Simulation summary

According to DFT (r2SCAN), ordered Sn0.0625Ge0.0625Si0.875 in P-42m, tetragonal has a volume of 21.1 Å³/atom.
According to PET-OMat-S (machine-learned potential), Mn2CuAuIn8 in P422, tetragonal (-1% uniaxial deformation along [110]) has a volume of 20.7 Å³/atom.
As measured, Nb2CrSe4 (C2/m) has a volume of 19.17 Å³/atom (diffraction). At the SevenNet-0 (machine-learned potential) level, Nb2CrSe4 in C2/m, monoclinic shows a volume of 19.6 Å³/atom.
At the revPBE+D3 level, Al4GeO8 in C2/m shows a volume of 10.1 Å³/atom.
At the PET-MAD-S 1.6 (machine-learned potential) level, LiAgCl2 in R-3m, rhombohedral shows a volume of 19.3 Å³/atom.
Measurements on BaNbO3 (Pm-3m) find a volume of 13.18 Å³/atom (diffraction). According to DFT-PBE, cubic BaNbO3 has a volume of 14.2 Å³/atom.
According to RPBE, ordered Cd0.5Hg0.5Se in P-4m2, tetragonal has a volume of 31.5 Å³/atom.
At the DFT-PBEsol level, zinc metastannate (ZnSnO3) in R32, rhombohedral shows a volume of 11.4 Å³/atom.
In experiments on CuGaS2 (I-42d), the volume is 18.75 Å³/atom (diffraction). According to DFT-PBE, CuGaS2 in P3m1 has a volume of 19.5 Å³/atom.
According to DFT (LDA), La2Co3AuSi4 in P-4m2, tetragonal has a volume of 16.0 Å³/atom.
At the PET-OMAD-S (machine-learned potential) level, PtHf3C3Sn in P3m1 (at 6 GPa) shows a volume of 16.6 Å³/atom.
According to rev-vdW-DF2, Pb4C3Ge in P3m1 has a volume of 21.9 Å³/atom.
According to EAM (force field), Ti2WAl5 in Pmm2, orthorhombic ((001) plane strained biaxially by -1%) has a volume of 17.1 Å³/atom.
At the PET-OMAD-S (machine-learned potential) level, Co2NiSi6 in Cmmm, orthorhombic shows a volume of 12.6 Å³/atom.
According to PBE+D3(BJ), CuSnO2 in P4mm, tetragonal has a volume of 15.1 Å³/atom.
According to DFT-PBEsol, MnFe2Pd4Ni5 in Pmm2 (+1.2% biaxial strain in the (100) plane) has a volume of 12.4 Å³/atom.